DFT results

Q: What does hybrid DFT (HSE06) give for TlBS<sub>2</sub> in R-3m?
A: The calculated least direct gap is 2.61 eV.

Task: estimate the hybrid DFT (HSE06) result for K<sub>2</sub>AuAs in Cmcm.
Answer: calculated least direct gap 1.57 eV

Task: estimate the hybrid DFT (HSE06) result for TlIn<sub>3</sub>Br<sub>4</sub> in Pmmn.
Answer: calculated least direct gap 1.90 eV

Q: What does hybrid DFT (HSE06) give for SrPbTi<sub>2</sub>O<sub>6</sub> in I4mm?
A: The calculated least direct gap is 3.60 eV.

Q: What does DFT (r2SCAN) give for NaBO<sub>2</sub> in Pnma?
A: The calculated least direct gap is 4.82 eV.

Q: What does HSE06+D3 give for InSeI in Pnma?
A: The calculated least direct gap is 1.68 eV, the density is 5.39 g/cm³ and the energy above competing phases is 5 meV/atom.
Experimentally, InSeI (tetragonal, I41/a) has a density of 4.69 g/cm³ (experimental density, not X-ray).

Q: What does DFT (r2SCAN) give for Na<sub>3</sub>PO<sub>4</sub> in P-43n (ISPIN = 1)?
A: The calculated least direct gap is 4.60 eV.

Task: estimate the hybrid DFT (HSE06) result for MgBe<sub>4</sub>S<sub>5</sub> in I-4.
Answer: calculated least direct gap 4.66 eV

Q: What does hybrid DFT (HSE06) give for β-BiI?
A: The calculated least direct gap is 1.25 eV.
Experimentally, BiI (C2/m) has a band gap of 0.09 eV (ARPES).

Task: estimate the hybrid DFT (HSE06) result for Rb<sub>2</sub>Ga<sub>12</sub>Se<sub>13</sub> in P1.
Answer: calculated least direct gap 2.63 eV

Q: What does hybrid DFT (HSE06) give for KPbCoO<sub>4</sub> in P2/c?
A: The calculated least direct gap is 3.01 eV.

Task: estimate the hybrid DFT (HSE06) result for AlSbTe in Pnma.
Answer: calculated least direct gap 1.60 eV

Task: estimate the DFT (r2SCAN) result for NaCuCdS<sub>2</sub> in P3m1.
Answer: calculated least direct gap 0.44 eV

Q: What does hybrid DFT (HSE06) give for NaPbSb in P6<sub>3</sub>mc?
A: The calculated least direct gap is 1.05 eV.

Q: What does hybrid DFT (HSE06) give for MgCu2SiTe4 in P-42m?
A: The calculated least direct gap is 0.74 eV.

Task: estimate the DFT-PBEsol result for BiCuO<sub>2</sub> in C2/m.
Answer: calculated least direct gap 1.13 eV

Q: What does hybrid DFT (HSE06) give for Rb<sub>3</sub>Ga<sub>5</sub>Al<sub>4</sub> in I-4m2?
A: The calculated least direct gap is 0.49 eV.

Q: What does hybrid DFT (HSE06) give for Pb<sub>2</sub>ThO<sub>4</sub> in P4/mmm?
A: The calculated least direct gap is 3.00 eV, the density is 7.33 g/cm³ and the energy above competing phases is 37 meV/atom.

Task: estimate the hybrid DFT (HSE06) result for Sc<sub>2</sub>Pt<sub>2</sub>SnTe in P-4m2.
Answer: calculated least direct gap 0.55 eV

Q: What does hybrid DFT (HSE06) give for NaGeNS in Pmn2<sub>1</sub>?
A: The calculated least direct gap is 1.69 eV.

Q: What does hybrid DFT (HSE06) give for BaMg<sub>2</sub>Se<sub>2</sub>S in Cmc2<sub>1</sub>?
A: The calculated least direct gap is 3.55 eV.

Task: estimate the hybrid DFT (HSE06) result for BaAlH<sub>5</sub> in P2<sub>1</sub>.
Answer: calculated least direct gap 4.39 eV

Q: What does HSE06+D3 give for double perovskite Ba<sub>2</sub>ScTaO<sub>6</sub> in Fm-3m?
A: The calculated least direct gap is 4.75 eV and the density is 7.31 g/cm³.
As measured, it has a band gap of 4.66 eV (powder, diffuse reflectance).

Task: estimate the DFT (r2SCAN) result for RbLuSe<sub>2</sub> in R-3m.
Answer: calculated least direct gap 3.16 eV